| crystal | space group | functional | computed band gap [eV] | lab value |
|---|---|---|---|---|
| Si4ON4 | Pmc21 | HSE06 | 4.34 | - |
| Bi2S4Sn | R-3m | r²SCAN+rVV10 | 0.84 | Bi2S4Sn (hexagonal): band gap = 0.54 eV |
| Ca2GaIn2O8Sc | Pmc21 | HSE06 | 4.29 | - |
| Ni2Sc2SnTe | P-4m2 | HSE06 | 0.19 | - |
| wurtzite FeN | - | PBEsol | 0.00 | - |
| MgNb6O16 | P1 | HSE06 | 4.10 | - |
| Bi2CdCs4 | R-3m | HSE06 | 0.90 | - |
| FeCo6Ni | Fm-3m | r²SCAN | 0.00 | - |
| B3BiC3PdSc2 | R3 | HSE06 | 0.30 | - |
| CoAsTe | Pmn21 | HSE06 | 0.00 | - |
| wurtzite CdTe | - | HSE06 | 1.55 | CdTe (P63mc): band gap = 1.47 eV (film, UV-Vis absorption) |
| Ag3In2Mg4Sc | P4/mmm | r²SCAN | 0.00 | - |
| I2OSr2 | Ibam | G0W0 with spin-orbit coupling | 5.07 | - |
| hexagonal WC | P-6m2 | r²SCAN | 0.00 | band gap = 0 eV (a metal, no gap) |
| In2MgSe4 | R-3m | HSE06+D3 | 1.39 | - |
| ordered Cs2Te1.5S1.5 | P21/m | DD-RSH-CAM with spin-orbit coupling | 2.32 | - |